First-principles data

PBE run on W-Mo compound WMo2 (space group Fmmm, orthorhombic), uniaxial [010] strain of +2% finished: length of lattice vector a = 3.155 Å, lattice constant b = 4.576 Å, c-axis length = 13.35 Å, density ρ = 12.95 g/cm³, ⟨dNN⟩ = 2.725 Å, min. W–1NN distance = 2.731 Å
PBE run on Ru-Pt compound Ru5Pt3 (space group Pmm2, orthorhombic) finished: distance from Pt to its farthest first-shell neighbor = 2.879 Å
PBEsol run on Tl2InScF6 (thallium indium scandium fluoride) (space group Fm-3m, cubic) finished: reciprocal of the direction-averaged inverse hole effective mass = 1.298 mₑ
PBE run on TiSO5 (space group Pnma), -1.6% biaxial strain in the (100) plane finished: cell volume per atom = 13.8 Å³/atom; vs measured: unstrained TiSO5 (Pnma): volume = 12.95 Å³/atom (298 K, diffraction)
PBE run on cubic perovskite lead metastannate finished: formation enthalpy = -1.28 eV/atom
PBEsol run on SiSn (space group Cm, monoclinic), under biaxial strain of +1% in the (001) plane finished: length of lattice vector a = 16.89 Å, lattice constant b = 4.606 Å, c-axis length = 8.595 Å, density ρ = 5.732 g/cm³, ⟨dNN⟩ = 2.663 Å, min. Si–1NN distance = 2.456 Å
MEAM (force field) run on Mn-Co-Ni compound MnCoNi (space group P3m1, trigonal), under biaxial strain of +1.5% in the (0001) plane finished: cell volume per atom = 11.6 Å³/atom
EAM (force field) run on CoNi (space group R-3m) finished: cell volume per atom = 11.0 Å³/atom
PBEsol run on cubic Mo4GaSe8, +1.6% (001) biaxial strain, out-of-plane dimension fixed (remark: doubtful: the smearing may have much effect on the result) finished: DOS spin polarization near EF = -21.77 %, largest local magnetic moment (spin contribution) = 0.176 μB
PBE run on Ru-Rh-Al compound RuRh2Al3 (space group Cmmm, orthorhombic) finished: density ρ = 7.964 g/cm³, ⟨dNN⟩ = 2.581 Å, length of lattice vector a = 4.232 Å, lattice constant b = 12.70 Å, c-axis length = 3.008 Å, Ru-site bond length averaged over the 8 nearest neighbours = 2.581 Å
r2SCAN run on HgIn2Se4 (space group I-4) finished: electron band mass = 0.12 mₑ
PBE run on Li3PSeS3 (space group Ama2, orthorhombic) finished: density ρ = 2.275 g/cm³, ⟨dNN⟩ = 2.234 Å, length of lattice vector a = 8.024 Å, lattice constant b = 8.027 Å, c-axis length = 10.29 Å